DFT results

Experiment gives SiO2 (amorphous) an electron mass of 0.5 m_e (film, tunnelling effective mass, thermally grown thin oxide, Fowler-Nordheim tunnelling). When SiO$_2$ (Pna2$_1$) (+1.5% strain applied along the [001] axis) is calculated with PW91, the electron effective mass is 0.76 electron masses.
We ran GGA-PBE on Ir$_2$TlSi$_2$ (P$\bar{3}$m1) and found that its density of states at the Fermi level is 0.274 states/eV per atom.
We ran GGA-PBE on B$_2$Al$_4$AsPSb$_4$ (P3m1) (remark: doubtful) and found that its shear modulus (Hill average) is 31.65 GPa, its Young's modulus (Hill average) is 81.80 GPa, its elastic constant C11 is 101.6 GPa, its elastic constant C12 is 55.15 GPa, its elastic constant C13 is 32.00 GPa and its elastic constant C33 is 151.2 GPa.
We ran SevenNet-l3i5 (machine-learned potential) on perovskite BaSnO$_3$ and found that its formation energy is -2.18 eV per atom.
We ran PET-OMat-S (machine-learned potential) on In2AlSb3 (C222) and found that its volume is 34.3 Å³ per atom.
Experimentally, unstrained Al2Cu (I4/mcm) has a volume of 14.96 Å³/atom (diffraction). When Al$_2$Cu (P$\bar{3}$m1) (-2% equibiaxial strain in (0001)) is calculated with EAM (force field), the volume is 13.4 Å³ per atom.
We ran GGA-PBE on NaLaSn$_2$O$_6$ (P4/mmm) and found that its electron effective mass is 0.21 electron masses.
We ran GGA-PBEsol on tetragonal spinel LiZnNbO$_4$ (+1.6% [001] uniaxial strain, lateral dimensions fixed) and found that its mean distance to the nearest neighbour is 1.937 Å, its shortest distance from Nb to its first shell of neighbours is 1.872 Å and its longest distance from Nb to its first shell of neighbours is 2.158 Å.
When AuInSn (Cm) (+1% biaxial strain in the (001) plane) is calculated with PW91, the density of states within about 0.2 eV of the Fermi level is 0.326 states/eV per atom.
When MgIn$_2$HfO$_6$ (P$\bar{3}$m1) (+2.25% [11$\bar{2}$0] uniaxial strain, lateral dimensions fixed) is calculated with GGA-PBEsol, the lowest optical phonon at the zone centre (negative if imaginary) is 68.92 cm⁻¹, the mean electronic relative permittivity is 4.924 and the long-wavelength refractive index (mean over directions) is 2.219.
We ran GGA-PBEsol on MnSiSb$_2$ (P3m1) (-1.5% equibiaxial strain in (0001)) and found that its magnetic moment is 0.81 μB per atom.
When Ag$_6$InSi (P4/mmm) (+0.5% equibiaxial strain in (001)) is calculated with r²SCAN, the volume is 17.6 Å³ per atom.